DFT results

At the DFT-r2SCAN level, Sr2MnFeO6 in P4/mmm (biaxial ε∥ = +1.6%, (100) plane) shows a net magnetization of 0.70 μB per atom.
According to rigid-ion Morse (force field), ordered Mg0.5Zn0.5O in C2/m ([001] axis strained uniaxially by +2%) has a V/N of 9.4 A^3/atom.
According to DFT (LDA), InGa2N3 in I-4m2 has an electron effective mass of 0.09 m0.
According to DFT-PBE, TiGeSi2N4O2 in P1 ([010] axis strained uniaxially by +1%) (remark: doubtful) has an electron effective mass of 1.51 m0.
According to DFT-PBEsol, ordered Cd0.5Hg0.5S in P-4m2 ([110]–[001] shear strain: +2.25%) has a mean NN distance of 2.531 Å, a shortest bond length from Cd to its first coordination sphere of 2.525 Å and a first-shell Cd bond distance (max.) of 2.530 Å.
According to MACE-MPA-0 (machine-learned potential), Cd4Hg2STe5 in P3m1 has a c44 of 10.32 GPa, a νH of 0.340, a longitudinal sound speed in the polycrystalline material of 2.904 km s⁻¹, a polycrystalline shear wave velocity of 1.431 km s⁻¹ and an elastic Debye temperature θD of 145.9 K.
Measurements on ScRu (Pm-3m) find a volume of 16.43 Å³/atom (diffraction). At the DFT-r2SCAN level, B2 ScRu in Pm-3m shows a V/N of 16.4 A^3/atom.
At the WC level, NbO2 in I41/amd (biaxial ε∥ = -3%, (001) plane) shows a density of states N(E) averaged over approximately EF ± 0.2 eV of 0.203 states/eV per atom.
At the DFT-PBE level, Y2Ru2GeSi in Pmn21 shows a formation energy per atom of -0.76 eV per atom.
According to DFT-PBEsol, Mg2Cd2SSeTe2 in Pmm2 (-0.5% biaxial strain in the (001) plane) has a hole effective mass (harmonic mean over directions) of 0.293 m0.
At the DFT (LDA) level, KCd4As3 in R-3m shows a density of states N(E) averaged over approximately EF ± 0.2 eV of 0.041 states/eV per atom.
In the lab, GeO2 (P42/mnm) shows a shear modulus of 150.9 GPa (rutile, 293 K, Hill average of single-crystal elastic constants, ultrasonic pulse), a Young's modulus of 378 GPa (tetragonal), a C11 of 337.2 GPa (rutile structure, 298 K), a C12 of 188.2 GPa (single crystal, ultrasonics) and a C13 of 187.4 GPa (single crystal, ultrasonics). At the DFT-r2SCAN level, rutile GeO2 shows a Voigt–Reuss–Hill shear modulus of 151.9 GPa, an aggregate Young's modulus Y (VRH) of 380.3 GPa, a c11 of 342.2 GPa, a c12 of 188.4 GPa and a c13 of 177.6 GPa.
At the DFT-PBE level, YBiCr2O6 in R3 (biaxial ε∥ = +2.4%, (0001) plane) shows a lattice parameter a of 5.659 Å, a lattice constant c of 13.90 Å, a density of 6.432 g/cm^3, a mean NN distance of 2.094 Å, a shortest bond length from Cr to its first coordination sphere of 2.025 Å and a first-shell Cr bond distance (max.) of 2.129 Å.
According to MACE-MPA-0+D3(BJ) (machine-learned potential), KTaO3 in Pm-3m (+1.5% uniaxial strain along [110]) has a strain energy of 2.322 meV per atom and an applied uniaxial stress (σ > 0 for tension) of 3.866 GPa.
At the DFT (LDA) level, MgGeO2 in P4mm shows a V/N of 13.2 A^3/atom.
At the DFT-PBEsol level, BiInAsSb in R3m (keeping the BiAlAsSb lattice) (remark: doubtful) shows an average Fermi velocity of 10.34 10⁵ m/s.
At the SevenNet-0 (machine-learned potential) level, delta-TaN (remark: without LO-TO splitting) shows a maximum zone-center phonon frequency (no LO-TO splitting) of 407 cm^-1.
According to SevenNet-l3i5 (machine-learned potential), ZrPbSi2Ge4 in Pm (remark: doubtful: it relaxed to a cell whose proportions differ from the given one's by over 8%) has a V/N of 23.2 A^3/atom.
At the DFT-PBE level, ZrFe6Ge6 in P6/mmm shows a net magnetization of 0.86 μB per atom.
According to PET-OMat-S (machine-learned potential), Au6STeCl2 in C2 has a formation energy per atom of 0.03 eV per atom.
According to DFT-PBE, PbZn5S6 in P3m1 (keeping the CdZn5S6 lattice) has a calculated direct gap Eg,dir of 1.522 eV.
According to DFT-PBEsol, Zn2SnSiO6 in R3 has a calculated direct gap Eg,dir of 2.038 eV.
At the MACE-MPA-0 (machine-learned potential) level, MgCdZnO3 in Imm2 (+3% uniaxial strain along [100]) shows a V/N of 13.8 A^3/atom.
According to MACE-MPA-0 (machine-learned potential), ZrO2 in P42/nmc has a c11 of 310.0 GPa, a c12 of 219.0 GPa, a c13 of 64.01 GPa, a c33 of 276.1 GPa and a c44 of -3.78 GPa.